First-principles data

monoclinic Cu2NiPt (#12) was studied in PET-OMat-S (machine-learned potential), where its bulk elastic modulus equals 183 GPa.
rock salt NV was studied in PET-OMAD-S (machine-learned potential), where its bulk elastic modulus equals 322 GPa. Experimentally, NV (Fm-3m) has a bulk modulus of 267.7 GPa (film, from elastic constants measured by line-focus acoustic microscopy).
rhombohedral ClF3Pb2 (#160) was studied in SevenNet-0 (machine-learned potential), where its bulk elastic modulus equals 35 GPa.
cubic TiS2 (Fd-3m) was studied in GFN1-xTB (tight binding), where its bulk elastic modulus equals 30 GPa. Experiment gives TiS2 (P-3m1) a bulk modulus of 45.9 GPa (by x-ray diffraction under pressure).
Within SevenNet-l3i5 (machine-learned potential), rhombohedral AlBiO6Sc2 (#146) is found to have a bulk elastic modulus of 142 GPa.
FeSi-type RuSi was studied in GGA-PBE, where its bulk elastic modulus equals 208 GPa.
tetragonal CoPdSi2 (#123) was studied in PET-OMat-S (machine-learned potential), where its bulk elastic modulus equals 166 GPa.
Within GGA-PBEsol, L12 Au3Pd (#221) is found to have a bulk elastic modulus of 179 GPa.